Zn₃Ni₄Te (space group P4/nmm, no. 129) by r²SCAN => volume 14.3 Å³/atom
half-Heusler MgPtSb (space group F-43m) by r²SCAN => ΔHf -0.79 eV atom⁻¹
Sn₃HgLi₄F₁₈ (space group R-3, no. 148), (0001) face by r2SCAN+rVV10 => surface energy γ 0.64 J m-2
Al₁₃Fe₃ (space group R3c, no. 161), (13-41) face, no spin by r²SCAN => surface energy γ 1.53 J m-2
L21 AlTiFe₂ by r²SCAN => volume 12.1 Å³/atom
Ni₇Y₇LiSiF₄₀ (space group P1, no. 1) by r2SCAN+U => D_calc 3.88 g/cm3
LuGeSe₃ (space group R-3, no. 148) by HSE06+D3 => ΔHf -1.17 eV atom⁻¹
Tm₂OS₂ (space group P2₁/c, no. 14), (10-2) face by band alignment in G0W0 (on r2SCAN's bands) (remark: 4f levels left out) => G0W0 ionization potential 6.84 eV, depth of the G0W0 quasiparticle conduction band edge below the vacuum level 2.60 eV, G0W0 hole injection barrier from rutile TiO₂ -1.32 eV, minimum band offset relative to rutile TiO₂ (G0W0) -1.32 eV, CBO vs rutile TiO₂ (G0W0, most stable facet) 2.17 eV
AlWGe (space group Fdd2, no. 43), (113) face by r²SCAN => surface energy γ 1.86 J m-2
TiSi2O6 (space group C2/c) by QSGW => QSGW direct band gap 7.71 eV
InLa₃N₂ (space group P6₃/mmc, no. 194) by r²SCAN (remark: the magnetic order is undecided) => magnetic moment 0.10 μB per atom
Ir₃Si₅ (space group P2₁/c, no. 14) by HSE06 => theoretical Eg 1.50 eV; vs experiment: band gap 1.2 eV (direct, optical)
stibioclaudetite (SbAsO3) (space group P21/c) by r2SCAN+D4 => D_calc 5.05 g/cm3, formation energy ΔEcp relative to the most competing phases -18 meV/atom
CuNa₂Sb (space group Cmcm, no. 63), (100) face by r2SCAN+rVV10 => surface energy γ 0.42 J m-2
InGeSe3 (space group P-31m) by DD-RSH-CAM with spin-orbit coupling => theoretical DD-RSH-CAM direct–fundamental gap difference Eg,dir − Eg 0.34 eV
GaIn₂N₃ (space group Cc, no. 9) by r²SCAN => compression modulus 156 GPa
SrZr4N5 (space group C2/m) by r²SCAN => magnetic moment 0.00 μB per atom
ZrBaO₃ (space group P6₃/mmc, no. 194) by r²SCAN => ΔHf -3.53 eV atom⁻¹; vs experiment: ZrBaO3 (Pm-3m): formation enthalpy -1780 kJ/mol (298 K, Barin's thermochemical tables)
Ru₂CuO₆ (space group P321, no. 150) by r²SCAN => volume 10.0 Å³/atom
W₂Mg₂Li₂O₉ (space group P3c1, no. 158) by r²SCAN => volume 10.5 Å³/atom
AlLa₁₂Ge₈Si₃ (space group Amm2, no. 38) by r²SCAN => ΔHf -0.87 eV atom⁻¹
Zr₂Se₃ (space group Fddd, no. 70) by r2SCAN+rVV10 => ΔHf -1.59 eV atom⁻¹
SnS₂ (space group P-3c1, no. 165), (0001) face by r2SCAN+rVV10 => surface energy γ 0.11 J m-2
Co₂O₃ (space group C2/m, no. 12), no spin by r2SCAN+U+rVV10 => D_calc 6.08 g/cm3; vs experiment: Co2O3 (hexagonal): density 5.18 g/cm³